Simulation summary

1. Ca2FeMoO6 [No. 123], constrained to the Sr2FeMoO6 lattice: vdW-DF magnetic moment 0.34 μB per atom [expt.: unstrained Ca2FeMoO6 (B-site ordered monoclinic double perovskite, P21/c): saturation moment per atom = 0.36 μB (ceramic, 5 K, SQUID magnetometry)]
2. TiNbNi2Cu2 [P-3m1]: r2SCAN V/N 12.9 A^3/atom
3. FeCo2Ga [Fm-3m]: PBEsol+DMFT max. long-lived d moment (PM state) 2.600 μ_B, largest unscreened (instantaneous) d-shell local moment 2.801 μ_B
4. Na2La2BiCl5 [No. 139]: rev-vdW-DF2 E_form -1.78 eV atom⁻¹
5. Heusler TiCo2Al [Fm-3m], +1% uniaxial strain along [001]: LDA V/N 11.6 A^3/atom
6. VSnS3Se [No. 46], ε_biax = +2% in the (001) plane, all other strains zero: PET-OMat-S (machine-learned potential) ΔE vs. the undeformed cell 3.267 meV per atom, average in-plane stress (σxx + σyy)/2 (tensile > 0) 1.070 GPa
7. Sc4AsTe4 [I4/m]: LDA calculated band-gap energy 0.00 eV
8. Ca4As2HBr [R-3m]: LDA V/N 23.2 A^3/atom